With HSE, we obtain for wurtzite-kesterite ZnAg2SiS4 (under biaxial strain of +3% in the (010) plane, other dimensions fixed) a computed minimum direct band gap of 2.846 eV, a strain energy of 15.75 meV per atom and a mean biaxial stress (tension positive) of 3.642 GPa. When unstrained ZnAg2SiS4 (Pc) is measured, the optical gap is 3.28 eV (at an unstated temperature, by diffuse reflectance spectroscopy).
Calculations on Rh5Mg [R32] with HSE yield an average volume per atom of 13.8 A^3/atom.
With rev-vdW-DF2, we obtain for TlHSe [Pm] a directional harmonic mean hole mass ⟨1/m_h*⟩⁻¹ of 0.232 m_e, an isotropic shear modulus μ (Hill approximation) of 4.83 GPa, an isotropic Young's modulus in the Voigt–Reuss–Hill (VRH) scheme of 13.31 GPa and a VRH Poisson's ratio of 0.379.
With LDA, we obtain for CaSrSi4 [P-3m1] a formation enthalpy of -0.44 eV per atom.
With PET-OMAD-S (machine-learned potential), we obtain for Ba4As2HBr [R-3m] a bulk elastic modulus of 23 GPa.
Calculations on HfZnMgO4 [Cm] with r²SCAN+D3(BJ)-ATM yield an average volume per atom of 12.8 A^3/atom.
Calculations on Ge3Si5 [P-4m2] (+1.2% equibiaxial strain in (110)) with HSE12s yield a computed minimum direct band gap of 1.129 eV.
Calculations on BaHfBi2 [R-3m] (+2% biaxial strain in the (0001) plane, other dimensions held) with LDA (VWN) yield a density of states within about 0.2 eV of the Fermi energy of 0.259 states/eV per atom and a mean magnitude of the group velocity on the Fermi surface of 5.041 10⁵ m/s.
With LAK, we obtain for ZnIr2Zr [P4/mmm] a density of states within about 0.2 eV of the Fermi energy of 0.223 states/eV per atom.
With LDA, we obtain for GaNb [Cmcm] a formation enthalpy of -0.40 eV per atom.
Calculations on Nb4TaW [P2/m] with SevenNet-l3i5 (machine-learned potential) yield an average volume per atom of 18.1 A^3/atom.
With mBEEF, we obtain for In2LaO4I [P4/mmm] an average volume per atom of 18.9 A^3/atom.
Calculations on Zn2Mg3O5 [Immm] (under 6 GPa) with GGA-PBEsol yield an average volume per atom of 9.2 A^3/atom.
Calculations on MgSb2 [Immm] with r²SCAN+SOC (remark: doubtful: it includes the strain energy of another functional's geometry) yield a formation enthalpy of -0.12 eV per atom.
Calculations on Cu4MgTe2Se3 [P1] with PET-OMat-S (machine-learned potential) yield a lowest zone-center optical phonon frequency (negative if imaginary) of 45.94 cm-1.
Calculations on Cu2GaScO4 [P-3m1] ((1,1) superlattice) with GGA-PBEsol yield a total (electronic + ionic) dielectric constant of 12.0.
With GGA-PBEsol, we obtain for RhMnCaP2 [I-4m2] (uniaxial [100] strain of -0.5%) a density of states within about 0.2 eV of the Fermi energy of 0.433 states/eV per atom, a strain energy of 0.281 meV per atom and a uniaxial stress (tension positive) of -1.202 GPa.
With HSE, we obtain for PtRh2Zr2Y [I4/mmm] an average volume per atom of 19.0 A^3/atom.
With LDA, we obtain for ZnLi2Br2Cl2 [Cmm2] an average volume per atom of 22.7 A^3/atom.
Calculations on PtPdCa2N2 [Pmmm] with r²SCAN yield a formation enthalpy of -0.75 eV per atom.
Calculations on GaCu2Rh [P4/mmm] (uniaxial [110] strain of +2%) with r²SCAN yield a computed band gap E_g of 0.00 eV.
Calculations on InBa2O3Br [P4/nmm] with GGA-PBEsol yield a total (electronic + ionic) dielectric constant of 27.4.
Calculations on SnZnAg2S4 [I-4] (under 2 GPa) with GGA-PBEsol (remark: without LO-TO splitting) yield a highest phonon wavenumber at q = 0 (without LO–TO splitting) of 345 cm-1.
Calculations on Sn3Si6C [Imm2] (+2% biaxial strain in the (001) plane) with HSE yield an average volume per atom of 22.2 A^3/atom.
Calculations on MgCd2S3 [I-4m2] (+1% uniaxial strain along [001]) with GGA-PBEsol yield a lowest zone-center optical phonon frequency (negative if imaginary) of 49.36 cm-1, a direction-averaged lattice contribution to the thermal conductivity at 300 K of 9.439 W m⁻¹ K⁻¹, a κ_L (⊥ c, 300 K) of 10.25 W m⁻¹ K⁻¹ and a directionally averaged lattice thermal conductivity at 300 K without isotope scattering of 9.705 W m⁻¹ K⁻¹.
With GGA-PBEsol, we obtain for NbCsBr6 [R-3m] an elastic tensor component C11 of 17.87 GPa, an elastic tensor component C12 of 7.60 GPa, an elastic tensor component C13 of 2.35 GPa, an elastic tensor component C33 of 21.58 GPa and an elastic tensor component C44 of -2.00 GPa.
Calculations on AlPd [Pm-3m] (lattice parameters set to PdCu values) with r²SCAN yield a density of states within about 0.2 eV of the Fermi energy of 0.284 states/eV per atom, a mean magnitude of the group velocity on the Fermi surface of 10.66 10⁵ m/s, an isotropically averaged Drude plasma energy of 8.527 eV and a ⟨ρλ⟩ (orientational average) of 7.776 10⁻¹⁶ Ω m².
Calculations on Al2SrS4 [I422] (+1.6% equibiaxial strain in (110)) with AK13 yield a mean electronic dielectric constant ε_∞ of 3.703 and a mean long-wavelength refractive index of 1.924.
Calculations on GaInAs2 [Cm] with GW (G₀W₀@r²SCAN) yield a computed band gap E_g of 0.73 eV. Experiment gives Ga0.5In0.5As (alloy, F-43m) a band gap of 0.72 eV (polycrystal, 300 K, direct, n = 5e16 to 2.5e18 cm-3, photoconductivity).
With GGA-PBEsol, we obtain for Ti3MgN [Pm-3m] an average volume per atom of 14.3 A^3/atom.
With GGA-PBEsol, we obtain for AgLu2O2 [I4/mmm] an average volume per atom of 16.5 A^3/atom.
Calculations on PbAl2Br6 [R3] (lattice parameters set to Ga2PbBr6 values) with HSE06+D3 (remark: without LO-TO splitting) yield a highest phonon wavenumber at q = 0 (without LO–TO splitting) of 483 cm-1.